DFT results

Q: What does rev-vdW-DF2 give for ScNi6AsP3 [P-6m2] (+1.2% uniaxial strain along [0001])?
A: The V/N is 12 Å³/atom.

Q: What does MACE-MPA-0 (machine-learned potential) give for CdZnO2 [P3m1]?
A: The V/N is 15 Å³/atom.

Measurements on unstrained K2SnCl6 (Fm-3m) find a volume of 27.64 Å³/atom (diffraction).
Task: estimate the DFT-LDA result for K2SnCl6 [Fm-3m] (+1.2% uniaxial strain along [110]).
Answer: V/N 25 Å³/atom

Task: estimate the r2SCAN+D4 result for Zn2GaAl3O8 [R-3m].
Answer: V/N 10 Å³/atom

Task: estimate the r2SCAN+rVV10 result for CsLiCrO4 [F-43m].
Answer: V/N 19 Å³/atom

Task: estimate the PET-OMat-S+D3(BJ) (machine-learned potential) result for Hf3ZrO8 [P-4m2] (+1% uniaxial strain along [100]).
Answer: V/N 11 Å³/atom

Experimentally, unstrained ScNi2 (Fd-3m) has a volume of 13.84 Å³/atom (diffraction).
Q: What does DFT (r2SCAN) give for ScNi2 [Fd-3m] (+1% biaxial strain in the (001) plane)?
A: The V/N is 13 Å³/atom.

Task: estimate the PET-OMat-S (machine-learned potential) result for Au3Ag2Cu2Al2 [P3m1].
Answer: V/N 16 Å³/atom

Q: What does DFT (PBE) give for Mn2OTe [P3m1]?
A: The V/N is 19 Å³/atom.

In the lab, AgAlTe2 (I-42d) at ambient pressure shows a volume of 29.31 Å³/atom (diffraction).
Task: estimate the PBE+D3(BJ) result for AgAlTe2 [Amm2] (at 0.5 GPa).
Answer: V/N 26 Å³/atom

Q: What does DFT (PBE) give for LiBSe2 [P3m1]?
A: The V/N is 19 Å³/atom.

Q: What does GFN1-xTB (tight binding) give for W4Se7Te [Cm] (-2.4% biaxial strain in the (100) plane)?
A: The V/N is 18 Å³/atom.

Task: estimate the r2SCAN+D3(BJ) result for ZrTiCl8 [P2] (+1% biaxial strain in the (001) plane).
Answer: V/N 26 Å³/atom

Task: estimate the DFT (PBE) result for SnCd2Se3 [I4/mmm] (+1.2% biaxial strain in the (100) plane).
Answer: V/N 25 Å³/atom

When AgInS2 (I-42d) is measured, the volume is 24.16 Å³/atom (diffraction).
Task: estimate the SevenNet-l3i5 (machine-learned potential) result for tetragonal AgInS2.
Answer: V/N 25 Å³/atom

Task: estimate the DFT (PBE) result for LaIn3 [Pm-3m].
Answer: V/N 28 Å³/atom

Experimentally, AgNaO (I-4m2) at ambient pressure has a volume of 17.37 Å³/atom (diffraction).
Task: estimate the PET-OMAD-S (machine-learned potential) result for AgNaO [P4/mmm] (at 2.5 GPa).
Answer: V/N 15 Å³/atom

Task: estimate the PET-OMat-S (machine-learned potential) result for Rh5CoAl6 [Cmmm].
Answer: V/N 13 Å³/atom

Q: What does DFT (PBEsol) give for In2AlBi3 [P3m1]?
A: The V/N is 36 Å³/atom.

Task: estimate the MACE-MPA-0 (machine-learned potential) result for HfZrO4 [P21].
Answer: V/N 12 Å³/atom

Experiment gives LuSe (Fm-3m) a volume of 21.67 Å³/atom (diffraction).
Task: estimate the DFT-LDA result for rock-salt LuSe [Fm-3m].
Answer: V/N 21 Å³/atom

Task: estimate the PET-MAD-S 1.6 (machine-learned potential) result for Ti2W3 [Fmmm].
Answer: V/N 16 Å³/atom

As measured, unstrained SiC (6-layer polytype, P63mc) has a volume of 10.36 Å³/atom (diffraction).
Task: estimate the Tersoff (force field) result for moissanite-6H (SiC) (+2% biaxial strain in the (0001) plane).
Answer: V/N 11 Å³/atom

Task: estimate the SevenNet-l3i5 (machine-learned potential) result for Pt2TlS3 [P-3m1] (-0.75% biaxial strain in the (0001) plane).
Answer: V/N 23 Å³/atom